First-principles data

Compound; Symmetry; Case; observed; Method; Volume [Å³ per atom]
HfSnO4; #65; -; -; SevenNet-0 (machine-learned potential); 12.7
AlB2As3; #164; at 0.5 GPa; -; PBE+D3(BJ); 16.0
alpha-CsPbI3; Pm-3m; at 4 GPa; CsPbI3 (Pnma) at ambient pressure: volume 44.51 Å³/atom (295 K, diffraction); PBEsol; 42.0
Cs4BiNbCl12; R-3m; -; -; PET-OMat-S (machine-learned potential); 37.2
Li2Ca4AgCd; R-3m; -; -; PBEsol; 26.9
4H-Ge; P63/mmc; -; Ge (Fd-3m): volume 22.64 Å³/atom (298 K, diffraction); r2SCAN; 22.9
GeSi2; #8; at 2 GPa; -; GFN1-xTB (tight binding); 22.2
Ba2SrWO6; #148; +0.5% uniaxial strain along [0001]; -; MACE-MPA-0 (machine-learned potential); 16.6
Mo4S7Se; #8; -; -; PBE+D3(BJ); 17.6
TaNbTe4; #187; -2% biaxial strain in the (0001) plane; -; rev-vdW-DF2; 26.1
MoVW2Se8; #10; -; -; rev-vdW-DF2; 20.3
In2GeSiO7; #8; +1.5% biaxial strain in the (001) plane; -; MACE-MPA-0 (machine-learned potential); 13.1
tetragonal BaTiO3; #99; -; volume 12.86 Å³/atom (diffraction); rev-vdW-DF2; 13.1
RuNiSn8; #120; -; -; rev-vdW-DF2; 23.1
CdZn3S4; #156; +2% biaxial strain in the (0001) plane; -; PET-OMAD-S (machine-learned potential); 21.1
TiGeO4; #113; -2.25% biaxial strain in the (001) plane; -; rigid-ion Morse (force field); 9.6